First-principles data

## TiBaSi3O9 (space group P-6c2, no. 188)
r²SCANh results
theoretical E_gap: 4.7 eV

## HfO2 (space group Pca21)
optB88-vdW results
mean atomic volume: 11 Å³/atom
experiment: HfO2 (P21/c): volume = 11.53 Å³/atom (diffraction)

## Co2NiSi6 (space group I4/mmm), +2% uniaxial strain along [100]
DFT (PBE) results
mean atomic volume: 13 Å³/atom

## RuMoV2 (space group Fm-3m, no. 225), at 4.5 GPa
WC results
mean atomic volume: 13 Å³/atom

## VWS2Se2 (space group P-6m2), on the lattice of TaWS2Se2
PBE+D3(BJ) results
avg. NN distance r_NN: 2.460 Å
average V-site bond length (6 nearest neighbors): 2.482 Å

## Hf2Ta3C5 (space group C2/m)
PET-MAD-S 1.6 (machine-learned potential) results
compression modulus: 242 GPa

## Bi2SbTe3 (space group P-3m1, no. 164), -1.6% biaxial strain in the (0001) plane
DFT (PBEsol) results
mean atomic volume: 31 Å³/atom

## SnCuO2 (space group P4mm, no. 99)
LDA+U results
density of states N(E) averaged over approximately E_F ± 0.2 eV: 0.416 states/eV per atom
Fermi-surface average of v_F: 3.347 10⁵ m/s

## CdPbSSe (space group R3m, no. 160), +1.5% biaxial strain in the (0001) plane
rev-vdW-DF2 results
hole effective mass (harmonic mean over directions): 0.544 m₀
strain energy E_s: 3.007 meV/atom
average of the two in-plane principal stresses (tension taken as positive): 1.392 GPa

## TiHf2S6 (space group P-3m1, no. 164), +1.6% biaxial strain in the (0001) plane
HSE06 hybrid DFT results
theoretical E_gap: 1.0 eV

## Nb5ZrN6 (space group R32, no. 155)
DFT (PBEsol) results
lattice parameter a: 5.175 Å
unit-cell edge length c: 16.49 Å
density: 8.333 g/cm³
avg. NN distance r_NN: 2.183 Å
minimum first-shell coordination distance d_min of Nb: 2.170 Å
maximum first-shell Nb–neighbour separation r_max: 2.210 Å

## Re2W (space group Fmmm, no. 69)
DFT (PBEsol) results
remark: doubtful
Fermi-surface average of v_F: 6.387 10⁵ m/s

## AlN, +2.4% shear strain between [0001] and [1-100]
RPBE+D4 results
remark: without LO-TO splitting
highest Γ-point phonon frequency: 735 cm⁻¹
experiment: AlN (F-43m): highest zone-centre phonon = 646 cm⁻¹ (film, infrared spectroscopic ellipsometry)

## AlGa2PAs2 (space group P3m1, no. 156), -1.5% biaxial strain in the (11-20) plane
r2SCAN meta-GGA results
effective mass of electrons: 0.36 m₀

## La2Mg17 (space group P63/mmc, no. 194), -2% biaxial strain in the (11-20) plane
DFT (PBE) results
lattice parameter a: 10.23 Å
unit-cell edge length c: 9.951 Å
density: 2.506 g/cm³
avg. NN distance r_NN: 3.009 Å
minimum first-shell coordination distance d_min of La: 3.479 Å
maximum first-shell La–neighbour separation r_max: 3.993 Å
experiment: unstrained La2Mg17 (hexagonal, P63/mmc): a = 10.36, c = 10.24 Å

## PtCo2Fe3 (space group P-3m1, no. 164), +1.12% shear strain between [11-20] and [0001]
DFT (PBEsol) results
magnetic moment per atom: 2.0 μB per atom

## HfZr5N6 (space group C2/m)
DFT-LDA results
density of states N(E) averaged over approximately E_F ± 0.4 eV: 0.320 states/eV per atom

## CoRu2Mn (space group P3m1, no. 156)
PET-OMat-S (machine-learned potential) results
compression modulus: 254 GPa

## BiPdY (space group F-43m, no. 216), on the lattice of YNiBi
DFT-LDA results
theoretical E_gap: 0.2 eV
experiment: unstrained BiPdY (F-43m): band gap = 0.1 eV (4.6 K, scanning tunnelling spectroscopy)

## Ni9LuSi4 (space group I4/mcm, no. 140)
DFT (PBE) results
lattice parameter a: 7.746 Å
unit-cell edge length c: 11.38 Å

## ZnFeSb4 (space group P21/c, no. 14)
DFT (PBE) results
formation energy per atom: 0.2 eV atom⁻¹

## Nb2O5 (space group Pmmn)
MACE-MPA-0 (machine-learned potential) results
mean atomic volume: 15 Å³/atom
experiment: Nb2O5 (C2/c): volume = 11.91 Å³/atom (diffraction)

## RuO4 (space group C2/c, no. 15), at 2 GPa
DFT-LDA results
theoretical E_g (direct): 2.309 eV

## Ga2Al3Sb2As3 (space group R3m)
PET-MAD-S 1.6 (machine-learned potential) results
mean atomic volume: 25 Å³/atom

## HfSe2 (space group P42/nmc, no. 137)
HSE06@PBE results
theoretical E_gap: 1.0 eV
experiment: HfSe2 (1T): band gap = 1.1 eV (indirect)

## ZnHgCd2S4 (space group P3m1, no. 156), +1.6% biaxial strain in the (0001) plane
TPSS results
effective mass of electrons: 0.11 m₀

## Al2CuNi2 (space group P3m1, no. 156)
EAM (force field) results
mean atomic volume: 15 Å³/atom

## YbNaS2 (space group R-3m, no. 166), +1% uniaxial strain along [0001]
r2SCAN meta-GGA results
lattice parameter a: 3.886 Å
unit-cell edge length c: 19.96 Å
density: 4.964 g/cm³
avg. NN distance r_NN: 2.745 Å
minimum first-shell coordination distance d_min of Na: 2.899 Å
maximum first-shell Na–neighbour separation r_max: 2.899 Å
experiment: unstrained YbNaS2 (rhombohedral alpha-NaFeO2 delafossite, R-3m): a = 3.895, c = 19.831 Å (hexagonal setting, X-ray diffraction)

## Cd4SSeTe2 (space group Pm), +2.4% biaxial strain in the (001) plane
RPBE results
remark: doubtful: the gap is so narrow that the bands may be crossed or inverted
theoretical E_g (direct): 0.041 eV

## Ta2ZrC3 (space group P21/m, no. 11), +0.5% uniaxial strain along [001]
SevenNet-0 (machine-learned potential) results
mean atomic volume: 12 Å³/atom

## MnY3B7 (space group Cmcm, no. 63)
DFT (PBE) results
lattice parameter a: 3.433 Å
lattice parameter b: 15.74 Å
unit-cell edge length c: 9.302 Å

## HfZrSn2Se8, sheet, +1.2% uniaxial strain in its plane, at right angles to a shortest lattice vector
DFT (PBEsol) results
WF: 5.8 eV